Simulation summary

Task: estimate the DFT-PBE result for WHfO4 (Cmmm) (on the lattice of WTiO4).
Answer: near-Fermi-level density of states (DOS, window half-width ≈ 0.2 eV) 0.546 states/eV per atom

Q: What does SevenNet-l3i5 (machine-learned potential) give for Co (Fm-3m)?
A: The bulk modulus B is 100 GPa.
Experimentally, it has a bulk modulus of 182 GPa (300 K).